First-principles data

At the optB88-vdW+SOC level, UPt2Si2 (I4/mmm) shows a largest spin moment on one atom of 1.761 μB and a largest orbital moment on one atom, in size of 2.174 μB. As measured, UPt2Si2 (tetragonal CaBe2Ge2-type, P4/nmm) has an ordered moment of 1.93 μB (single crystal, for U, 2.3 K, unpolarized neutron diffraction).
At the DFT (LDA) level, Rb2VI5Br (I4mm) shows a largest spin moment on one atom of 1.279 μB.
At the DFT-PBEsol level, Ti3FeO6 (Cmc21) shows a largest spin moment on one atom of 2.876 μB.
According to DFT-HSE06, NaRuO3 (P21/m) has a largest spin moment on one atom of 0.631 μB.